Simulation summary

Li3CuO2 (space group C2/m)
functional: a learned potential, on a structure that the potential relaxed and DFT didn't
equilibrium volume V0 from ML force field relaxation only (no DFT relaxation): 10.26 Å³ per atom
formation energy from a machine-learning potential on its own relaxed structure without DFT relaxation: -1.622 eV per atom
MLIP energy above competing phases (MLIP-relaxed structure, no DFT relaxation): 111 meV per atom

Sc5As6 (space group P-3m1)
functional: a learned potential, on a structure that the potential relaxed and DFT didn't
equilibrium volume V0 from ML force field relaxation only (no DFT relaxation): 20.79 Å³ per atom
formation energy from a machine-learning potential on its own relaxed structure without DFT relaxation: -1.090 eV per atom
MLIP energy above competing phases (MLIP-relaxed structure, no DFT relaxation): 297 meV per atom

BeNiS2 (space group P-4m2)
functional: a learned potential, on a structure that the potential relaxed and DFT didn't
equilibrium volume V0 from ML force field relaxation only (no DFT relaxation): 15.23 Å³ per atom
formation energy from a machine-learning potential on its own relaxed structure without DFT relaxation: -0.807 eV per atom
MLIP energy above competing phases (MLIP-relaxed structure, no DFT relaxation): 85 meV per atom

Mg4Ni3CuSi4 (space group Pm)
functional: a learned potential, on a structure that the potential relaxed and DFT didn't
equilibrium volume V0 from ML force field relaxation only (no DFT relaxation): 13.69 Å³ per atom
formation energy from a machine-learning potential on its own relaxed structure without DFT relaxation: -0.320 eV per atom
MLIP energy above competing phases (MLIP-relaxed structure, no DFT relaxation): 37 meV per atom

CsNaAu2 (space group I-42d)
functional: a learned potential, on a structure that the potential relaxed and DFT didn't
equilibrium volume V0 from ML force field relaxation only (no DFT relaxation): 34.21 Å³ per atom
formation energy from a machine-learning potential on its own relaxed structure without DFT relaxation: 0.029 eV per atom
MLIP energy above competing phases (MLIP-relaxed structure, no DFT relaxation): 240 meV per atom

Y2PtSn (space group I-4m2)
functional: a learned potential, on a structure that the potential relaxed and DFT didn't
equilibrium volume V0 from ML force field relaxation only (no DFT relaxation): 24.32 Å³ per atom
formation energy from a machine-learning potential on its own relaxed structure without DFT relaxation: -1.034 eV per atom
MLIP energy above competing phases (MLIP-relaxed structure, no DFT relaxation): 60 meV per atom

Ru2MnPb (space group Fm-3m)
functional: a learned potential, on a structure that the potential relaxed and DFT didn't
equilibrium volume V0 from ML force field relaxation only (no DFT relaxation): 15.45 Å³ per atom
formation energy from a machine-learning potential on its own relaxed structure without DFT relaxation: 0.161 eV per atom
MLIP energy above competing phases (MLIP-relaxed structure, no DFT relaxation): 188 meV per atom

NaNbN2 (space group P63/mmc)
functional: a learned potential, on a structure that the potential relaxed and DFT didn't
equilibrium volume V0 from ML force field relaxation only (no DFT relaxation): 11.83 Å³ per atom
formation energy from a machine-learning potential on its own relaxed structure without DFT relaxation: -0.822 eV per atom
MLIP energy above competing phases (MLIP-relaxed structure, no DFT relaxation): 11 meV per atom

CsSnI3 (space group C2/m)
functional: a learned potential, on a structure that the potential relaxed and DFT didn't
equilibrium volume V0 from ML force field relaxation only (no DFT relaxation): 45.07 Å³ per atom
formation energy from a machine-learning potential on its own relaxed structure without DFT relaxation: -1.029 eV per atom
MLIP energy above competing phases (MLIP-relaxed structure, no DFT relaxation): 41 meV per atom
experiment: CsSnI3 (Pnma): volume 43.59 Å³/atom (300 K, diffraction)

Be2SiC2 (space group Pnma)
functional: a learned potential, on a structure that the potential relaxed and DFT didn't
equilibrium volume V0 from ML force field relaxation only (no DFT relaxation): 8.26 Å³ per atom
formation energy from a machine-learning potential on its own relaxed structure without DFT relaxation: -0.222 eV per atom
MLIP energy above competing phases (MLIP-relaxed structure, no DFT relaxation): 132 meV per atom

RbCaC4F3 (space group P1)
functional: a learned potential, on a structure that the potential relaxed and DFT didn't
equilibrium volume V0 from ML force field relaxation only (no DFT relaxation): 14.28 Å³ per atom
formation energy from a machine-learning potential on its own relaxed structure without DFT relaxation: -2.013 eV per atom
MLIP energy above competing phases (MLIP-relaxed structure, no DFT relaxation): 61 meV per atom